At the HSE06 level, Y4CNS2 in P2/m (+1.6% biaxial strain in the (001) plane) shows a computed band gap E_g of 0.00 eV.

In the lab, unstrained Cr3B4 (Immm) shows a volume of 8.20 Å³/atom (diffraction). At the r2SCAN level, Cr3B4 in Immm (-0.8% uniaxial strain along [001]) shows a cell volume per atom of 7.8 Å³ per atom.

At the PBEsol level, ScHfTi5Nb in Amm2 shows a formation energy of 0.07 eV atom⁻¹.

Measurements on Y2S3 (monoclinic, P21/m) find a band gap of 2.58 eV. According to r2SCAN-L, Y2S3 in Fddd has a computed band gap E_g of 2.04 eV.

At the PBEsol+DMFT level, V8FeCoZn2 in I4/mmm shows a maximum long-time d-shell magnetic moment in the paramagnetic phase of 0.457 μ_B, a largest instantaneous d-shell moment m_inst of 2.001 μ_B and an effective mass enhancement of 1.460.

According to HSE06, Na3NbS2Se2 in Cmm2 has a computed minimum vertical band gap of 3.637 eV.

According to PBEsol, RbKMoCl4Br2 in C2 has a net spin moment of 0.22 μB per atom.

According to r2SCAN, V3IrNi3Si5 in R3m (remark: doubtful: it includes the strain energy of another functional's geometry) has a formation energy of -0.32 eV atom⁻¹.

According to r2SCAN, Ta5Mn4Ni in P4/mmm (at 4 GPa) has a cell volume per atom of 14.0 Å³ per atom.

According to MGGAC, hexagonal MnFeGe has a density of states N(E) averaged over approximately E_F ± 0.2 eV of 0.726 states/eV per atom, an electron spin polarization in an energy window around E_F of -52.08 % and a largest on-site spin moment of 3.672 μ_B.

According to PET-OMat-S (machine-learned potential), Cs4Ag4Tl4BiSb3 in R3m has a cell volume per atom of 38.2 Å³ per atom.

At the HSE06 level, AgInSn5 in P4/mmm shows a cell volume per atom of 27.4 Å³ per atom.

According to PET-MAD-S 1.6 (machine-learned potential), PdAl2 in Fm-3m has a cell volume per atom of 17.3 Å³ per atom.

At the r2SCAN level, Y2Ga2Ge2N in I4/mmm (at 2.5 GPa) shows a density of states N(E) averaged over approximately E_F ± 0.2 eV of 0.326 states/eV per atom.

At the HSE06 level, In5NAs4 in I4/mmm (remark: doubtful: it includes the strain energy of another functional's geometry) shows a formation energy of 0.11 eV atom⁻¹.

At the PBEsol level, Ir4CoAl5 in P4/mmm (+2.4% biaxial strain in the (001) plane, other dimensions held) shows a computed band gap E_g of 0.00 eV.

In experiments on Cu2GeS3 (Cc), the formation enthalpy is -213.7 kJ/mol (298 K, EMF). At the r2SCAN level, Cu2GeS3 in Imm2 (remark: doubtful: it includes the strain energy of another functional's geometry) shows a formation energy of -0.42 eV atom⁻¹.

At the r2SCAN0 level, C5FeO5 in C2/c (at 1 GPa) shows a computed minimum vertical band gap of 5.805 eV.

At the PBEsol level, Lu4AuCu2Ga in R-3m shows a formation energy of -0.49 eV atom⁻¹.

When unstrained Se0.5Te0.5 (alloy, P3121) is measured, the optical gap is 0.75 eV (approximate, nominal composition, optical absorption). At the HSE06+D3 level, TeSe in P1 (+1% uniaxial strain along [100]) (remark: doubtful: the step to a band edge, which was taken from another method's bands, may not hold here) shows a computed minimum vertical band gap of 1.575 eV.

Experimentally, unstrained UAuSb2 (P4/nmm) has a saturation moment per atom of 0.2 μB (1.9 K, spontaneous magnetization). According to SOGGA, UAuSb2 in P4/nmm (+2% biaxial strain in the (001) plane) has a net spin moment of 0.00 μB per atom.

According to HSE06, NbCoCu4 in F-43m (on the lattice of NbIrCu4) (remark: doubtful) has a longitudinal sound velocity v_l (polycrystalline) of 5.557 km/s, a transverse sound velocity v_t of the polycrystalline aggregate of 2.998 km/s and an elastic-constant Debye temperature T_D of 426.7 K.

At the r2SCAN level, MgHf2Ni4Al in P312 shows a density of states N(E) averaged over approximately E_F ± 0.4 eV of 0.592 states/eV per atom and a total-energy difference E − E(ordered P-3m1) of -1.571 meV atom⁻¹.

At the SCAN level, CsCuF4 in P4/mmm shows a density of states N(E) averaged over approximately E_F ± 0.2 eV of 0.227 states/eV per atom.

At the rev-vdW-DF2 level, SrCu4Ge3 in P4/mmm shows a density of states N(E) averaged over approximately E_F ± 0.2 eV of 0.400 states/eV per atom.

At the r2SCAN level, GeCl2F in I4/mmm shows a formation energy of -1.27 eV atom⁻¹.

According to PBEsol, Ti6CrMn5 in Cmmm has a lowest zone-centre optic mode frequency (negative when imaginary) of 150.0 1/cm.

At the PBEsol level, Ca2FePbO6 in I4/m (on the lattice of Sr2FePbO6) shows a density of states N(E) averaged over approximately E_F ± 0.2 eV of 0.295 states/eV per atom, an electron spin polarization in an energy window around E_F of -35.47 % and a largest on-site spin moment of 2.423 μ_B.

At the r2SCAN level, Cu3AgPb2Te6 in P1 (-1.5% uniaxial strain along [001]) shows a cell volume per atom of 30.8 Å³ per atom.

At the r2SCAN level, Cr4AgZnS8 in F-43m shows a density of states N(E) averaged over approximately E_F ± 0.4 eV of 0.326 states/eV per atom, an electron spin polarization in an energy window around E_F of 70.20 %, a Voigt–Reuss–Hill shear modulus of 26.73 GPa, an isotropic Young's modulus in the Voigt–Reuss–Hill (VRH) scheme of 73.06 GPa, an elastic tensor component C11 of 119.5 GPa and an elastic tensor component C12 of 77.30 GPa.

According to r2SCAN, Ti5In4 in I4/mmm (remark: doubtful: it includes the strain energy of another functional's geometry) has a formation energy of -0.17 eV atom⁻¹.

According to r2SCAN+D3(BJ), ordered Ti0.5Zr0.5Se1.75Te0.25 in Pm has a Ti-site bond length averaged over the 6 nearest neighbours of 2.611 Å.